First-principles data

Task: estimate the MACE-MPA-0 (machine-learned potential) result for iridium nitride (Ir$_{2}$N) [Fm-3m, cubic].
Answer: enthalpy of formation 1.3 eV atom⁻¹

Q: What does LDA give for magnesium zinc telluride (MgZnTe$_{2}$) [R3m, rhombohedral]?
A: The enthalpy of formation is -0.6 eV atom⁻¹.

Q: What does PBEsol give for SiGe [Pmma, orthorhombic]?
A: The enthalpy of formation is 0.0 eV atom⁻¹.

Q: What does PBE give for intermetallic TaW$_{3}$ [Cmmm, orthorhombic]?
A: The enthalpy of formation is -0.1 eV atom⁻¹.

Q: What does PET-MAD-S 1.6 (machine-learned potential) give for intermetallic MoPd$_{3}$ [I4/mmm, tetragonal]?
A: The enthalpy of formation is 0.0 eV atom⁻¹.

Q: What does PBEsol give for VWC [Pmn21]?
A: The enthalpy of formation is -0.4 eV atom⁻¹.

When ScS (Fm-3m) is measured, the formation enthalpy is -413 kJ/mol (powder, 298 K, mass-loss Knudsen effusion).
Q: What does PBEsol give for NaCl-type scandium monosulphide?
A: The enthalpy of formation is -2.0 eV atom⁻¹.

Q: What does PBEsol give for intermetallic NbRuPtTi [P4mm, tetragonal]?
A: The enthalpy of formation is -0.6 eV atom⁻¹.

Q: What does PBE give for Ge$_{3}$Si [P-4m2, tetragonal]?
A: The enthalpy of formation is 0.0 eV atom⁻¹.

Q: What does WC give for MgAgAs-type SnAuSc (remark: doubtful: it includes the strain energy of another functional's geometry)?
A: The enthalpy of formation is -0.8 eV atom⁻¹.

In the lab, HfC (Fm-3m) shows a formation enthalpy of -208 kJ/mol, or -1.08 eV/atom (NaCl-type).
Q: What does PBEsol give for rocksalt hafnium(IV) carbide?
A: The enthalpy of formation is -1.0 eV atom⁻¹.

Q: What does PET-OMAD-S (machine-learned potential) give for tungsten vanadium nitride (WVN) [P4/nmm, tetragonal]?
A: The enthalpy of formation is -0.5 eV atom⁻¹.

Q: What does PET-OMAD-S (machine-learned potential) give for InAl2NAs2 [I-4m2]?
A: The enthalpy of formation is -0.4 eV atom⁻¹.

Task: estimate the PBE result for Ti3AlGe [Pm-3m].
Answer: enthalpy of formation 0.3 eV atom⁻¹

Q: What does SevenNet-l3i5 (machine-learned potential) give for L1₁-ordered CuPt?
A: The enthalpy of formation is -0.2 eV atom⁻¹.

Q: What does WC give for intermetallic Mo$_{3}$Ag [Pm-3m, cubic]?
A: The enthalpy of formation is 0.4 eV atom⁻¹.

Q: What does PBEsol give for lutetium titanium hydride (LuTi$_{3}$H$_{8}$) [Pm-3m, cubic]?
A: The enthalpy of formation is -0.6 eV atom⁻¹.

Q: What does PBE give for molybdenum tantalum carbide (MoTa$_{2}$C$_{3}$) [P-3m1, trigonal] (remark: doubtful: it includes the strain energy of another functional's geometry)?
A: The enthalpy of formation is -0.4 eV atom⁻¹.

Q: What does r²SCAN give for magnesium germanium diphosphide [P3m1, trigonal] (remark: doubtful)?
A: The enthalpy of formation is -0.2 eV atom⁻¹.

Q: What does PBEsol give for titanium indium nitride (Ti$_{2}$InN) [P6$_{3}$/mmc, hexagonal]?
A: The enthalpy of formation is -1.2 eV atom⁻¹.

Q: What does PBEsol give for TaWMoP3 [P3m1]?
A: The enthalpy of formation is -0.8 eV atom⁻¹.

Q: What does LDA give for CdHgSeTe [P3m1]?
A: The enthalpy of formation is -0.3 eV atom⁻¹.

Task: estimate the PBE result for Cu2TlS2 [I4/mmm].
Answer: enthalpy of formation -0.3 eV atom⁻¹

Q: What does MS2 give for hafnium tantalum carbide (HfTaC$_{2}$) [P-6m2, hexagonal] (remark: doubtful: it includes the strain energy of another functional's geometry)?
A: The enthalpy of formation is -0.5 eV atom⁻¹.

Q: What does MACE-MPA-0 (machine-learned potential) give for scandium gallium aluminum nitride (ScGaAlN$_{3}$) [P3m1, trigonal]?
A: The enthalpy of formation is -1.0 eV atom⁻¹.

Task: estimate the PET-OMat-S (machine-learned potential) result for zirconium titanium nitride (ZrTi$_{3}$N$_{2}$) [Amm2, orthorhombic].
Answer: enthalpy of formation -1.3 eV atom⁻¹

Task: estimate the PBEsol result for TiSi3C4 [P-4m2].
Answer: enthalpy of formation -0.1 eV atom⁻¹

Task: estimate the PBEsol result for lanthanum scandium oxide [P-6m2, hexagonal].
Answer: enthalpy of formation -3.3 eV atom⁻¹

When Ti3Al (P63/mmc) is measured, the formation enthalpy is -100 kJ/mol.
Q: What does PET-OMat-S (machine-learned potential) give for Ti3Al [P63/mmc]?
A: The enthalpy of formation is -0.3 eV atom⁻¹.

As measured, SrSi2 (I41/amd) has a formation enthalpy of -120.9 kJ/mol (298 K, Knudsen effusion mass spectrometry and weight loss).
Task: estimate the RPBE result for strontium disilicide [P6/mmm, hexagonal].
Answer: enthalpy of formation -0.3 eV atom⁻¹

Q: What does PBE give for zirconium scandium nitride (ZrSc$_{3}$N$_{4}$) [Pm-3m, cubic]?
A: The enthalpy of formation is -1.9 eV atom⁻¹.

Q: What does PBEsol give for Cd2SSe [P3m1]?
A: The enthalpy of formation is -0.6 eV atom⁻¹.